Computed values

Formula & Space group & Case & experimental value & Method & Result \\
\hline
CsInF3 & R-3 & - & - & r2SCAN & lattice constant a 6.656 Å; lattice constant c 16.18 Å \\
Cd3Hg3S5Se & P1 & substitutional Ga on the Hg site (site 1 of 3), site fraction 1/9 & - & r2SCAN & lattice constant a 4.207 Å; lattice constant b 8.405 Å; lattice constant c 9.349 Å; mean distance from the doped site to its 4 nearest neighbours 2.316 Å; change in volume per atom -0.504 % \\
BaIrNiSi2 & I-4m2 & substitutional Ru on the Ir site, site fraction 1/5 & - & r2SCAN & lattice constant a 3.954 Å; lattice constant c 12.88 Å; mean distance from the doped site to its 4 nearest neighbours 2.308 Å; change in volume per atom -0.228 % \\
V2NbMoTe8 & Pmm2 & - & - & r²SCAN+rVV10 & lattice constant a 3.629 Å; lattice constant b 13.78 Å; lattice constant c 6.278 Å \\
AgGaSeTe & I212121 & - & - & HSE06 & lattice constant a 6.123 Å; lattice constant b 6.320 Å; lattice constant c 11.56 Å \\
CaMgF4 & C2/c & - & - & HSE06 & lattice constant a 6.950 Å; lattice constant b 10.93 Å; lattice constant c 5.095 Å; density 3.125 g/cm³; mean distance to the nearest neighbour 2.014 Å; β of the conventional cell 129.6 ° \\
rosiaite-type manganese antimonate & - & - & a = 5.207, c = 4.663 Å (298 K, diffraction) & HSE06 & lattice constant a 5.205 Å; lattice constant c 4.687 Å \\
V7Ni & Im-3m & substitutional Cu on the Ni site, site fraction 1/4 & - & r2SCAN & lattice constant a 5.899 Å; mean distance from the doped site to its 8 nearest neighbours 2.578 Å; change in volume per atom 0.421 % \\
SiGe35C4 & R3m & - & - & r2SCAN & lattice constant a 7.757 Å; lattice constant c 47.48 Å \\
Cs2NaUCl6 & Fm-3m & Se substituting for Cl, 16.7% Se & - & PBEsol & lattice constant a 10.83 Å; mean distance from the doped site to its 2 nearest neighbours 2.722 Å; change in volume per atom -0.414 % \\
YRh2Sn & P63/mmc & In substituting for Sn, 1 in 8 & - & r2SCAN & lattice constant a 4.462 Å; lattice constant c 8.974 Å; mean distance from the doped site to its 6 nearest neighbours 2.705 Å; change in volume per atom 0.029 % \\
Pt3B & P2221 & substitutional Ga on the B site, site fraction 1/8 & - & r2SCAN & lattice constant a 3.856 Å; lattice constant b 7.333 Å; lattice constant c 4.008 Å; mean distance from the doped site to its 6 nearest neighbours 2.423 Å; change in volume per atom 2.763 % \\
YIrSi3 & I4mm & substitutional Ga on the Si site (5-fold site), site fraction 1/15 & - & r2SCAN & lattice constant a 4.176 Å; lattice constant c 9.836 Å; mean distance from the doped site to its 5 nearest neighbours 2.577 Å; change in volume per atom 0.661 % \\
cinnabar-type CdTe & P3121 & Ca substituting for Cd, 16.7% Ca & - & r2SCAN & lattice constant a 4.530 Å; lattice constant c 10.64 Å; mean distance from the doped site to its 4 nearest neighbours 3.178 Å; change in volume per atom 0.825 % \\
Rb2CoI4 & P21/m & - & - & r2SCAN & lattice constant a 7.708 Å; lattice constant b 8.166 Å; lattice constant c 10.42 Å \\
ordered MgS0.25Te0.75 & Pmn21 & substitutional O on the S site, site fraction 1/4 & - & r2SCAN & lattice constant a 8.765 Å; lattice constant b 7.582 Å; lattice constant c 7.098 Å; mean distance from the doped site to its 4 nearest neighbours 2.068 Å; change in volume per atom -3.753 % \\